Simulation summary

- shandite-type Sn2Co3S2: LAK E_form -0.1 eV per atom
- LaOs4Sb12 [Im-3]: HSE06 E_form -0.3 eV per atom
- Pd2In3 [P-3m1]: HSE06 E_form -0.7 eV per atom; vs measured: formation enthalpy -276.2 kJ/mol, or -0.5726 eV/atom (powder, 320 K, liquid-tin solution calorimetry)
- CrOCl (chromium(III) oxychloride) [Pmmn]: optB88-vdW E_form -1.8 eV per atom; vs measured: formation enthalpy -139 kcal/mol
- NiLuC2 [Amm2]: optB86b-vdW E_form -0.4 eV per atom
- marcasite-type osmium diphosphide [Pnnm]: vdW-DF2 E_form -0.4 eV per atom; vs measured: formation enthalpy -31.5 kcal/mol (298 K)
- ZrI3 (zirconium triiodide) [Pmmn]: PBEsol E_form -1.0 eV per atom; vs measured: ZrI3 (phase not stated): formation enthalpy -397.48 kJ/mol (298 K)
- alpha-sodium iridate: r²SCAN0 E_form -1.4 eV per atom